ScAlN2 (P3m1)
functional: r2SCANh
computed maximum bandgap in the neighbourhood of the Fermi energy: 4.358 eV
computed gap between the highest occupied and lowest unoccupied levels: 4.358 eV

stishovite (SiO2) (P42/mnm), neutral O interstitial, 24-atom cell
functional: r2SCAN
computed maximum bandgap in the neighbourhood of the Fermi energy: 6.129 eV
computed gap between the highest occupied and lowest unoccupied levels: 6.129 eV
expt.: undoped SiO2 (P42/mnm): optical gap 8.75 eV (single crystal, 290 K, optical absorption threshold)

Mg2ZnO3 (P2/m, #10)
functional: HSE06
computed maximum bandgap in the neighbourhood of the Fermi energy: 4.537 eV
computed gap between the highest occupied and lowest unoccupied levels: 4.537 eV

MgZnO2 (P3m1, #156), N atom occupying an O lattice site (next to 3 Mg and 1 Zn), site fraction 1/16
functional: PBE0
computed maximum bandgap in the neighbourhood of the Fermi energy: 2.133 eV
computed gap between the highest occupied and lowest unoccupied levels: 0.000 eV
net magnetic moment of the simulation cell (spin only): 1 μB
maximum local spin moment: 0.565 μB
expt.: Mg0.5Zn0.5O (alloy): band gap 4.5 eV (film)

CdHg2Te3 (Cm, #8), Zn atom occupying a Cd lattice site, site fraction 1/5
functional: PBE0
computed maximum bandgap in the neighbourhood of the Fermi energy: 1.282 eV
computed gap between the highest occupied and lowest unoccupied levels: 1.282 eV

CsAuSe (Cmcm, #63)
functional: AM05
computed maximum bandgap in the neighbourhood of the Fermi energy: 1.690 eV
computed gap between the highest occupied and lowest unoccupied levels: 1.690 eV

HfVO4 (Pmn2_1, #31), Bi atom occupying a vanadium lattice site, site fraction 1/4
functional: B3LYP
computed maximum bandgap in the neighbourhood of the Fermi energy: 2.236 eV
computed gap between the highest occupied and lowest unoccupied levels: 2.236 eV
net magnetic moment of the simulation cell (spin only): 2 μB
maximum local spin moment: 1.009 μB

CdZnTe2 (P3m1, #156)
functional: rSCAN
computed maximum bandgap in the neighbourhood of the Fermi energy: 1.173 eV
computed gap between the highest occupied and lowest unoccupied levels: 1.173 eV